With Vashishta (force field), we obtain for SiO2 (space group Pna2_1, No. 33) a volume of 14.1 A^3/atom. When SiO2 (P3221) is measured, the volume is 12.56 Å³/atom (diffraction).
With GGA-PBEsol, we obtain for FeCoNi (space group Imm2, No. 44) (uniaxially strained by -2% along [100]) a volume of 10.6 A^3/atom.
With GFN1-xTB (tight binding), we obtain for Ge5Si11 (space group Pm, No. 6) a volume of 22.7 A^3/atom.
With PBE+U, we obtain for K2Mn4Zn2O7 (space group P4_2/mnm, No. 136) a volume of 14.6 A^3/atom.
With GGA-PBEsol, we obtain for Ca3Pb (space group Pm-3m, No. 221) a volume of 31.1 A^3/atom.
With GGA-PBEsol, we obtain for PtCo2Ge6 (space group Immm, No. 71) a volume of 15.7 A^3/atom.
Calculations on NaLi2CuTiSe4 (space group P-42m) with CHGNet 0.3.0 (machine-learned potential) yield a volume of 25.4 A^3/atom.
With r²SCAN, we obtain for KAu5 (space group P6/mmm, No. 191) a volume of 21.7 A^3/atom. Measurements on it find a volume of 20.75 Å³/atom (diffraction).
Calculations on In5GaN6 (space group Cm, No. 8) with MACE-MPA-0 (machine-learned potential) yield a volume of 15.3 A^3/atom.
With PET-OMat-S+D3(BJ) (machine-learned potential), we obtain for Cd2AsBr (space group R3m) a volume of 30.9 A^3/atom.
With GGA-PBEsol, we obtain for Zn5SSe2Te2 (space group Imm2, No. 44) (uniaxially strained by -0.8% along [100]) a volume of 23.8 A^3/atom.
With PBE+U, we obtain for RbCoW2O8 (space group C2/m, No. 12) a volume of 18.8 A^3/atom.
Calculations on Pb5SnS4Se2 (space group C2/m) (+3% uniaxial strain along [010]) with GGA-PBE yield a volume of 28.0 A^3/atom.
With rVV10, we obtain for InGa3Te4 (space group P3m1) a volume of 32.9 A^3/atom.
Calculations on PbGeO2 (space group Cmc21) with GGA-PBE yield a volume of 17.5 A^3/atom.
Calculations on SnC3 (space group P-4m2, No. 115) (uniaxially strained by +1.6% along [001]) with GGA-PBE yield a volume of 10.5 A^3/atom.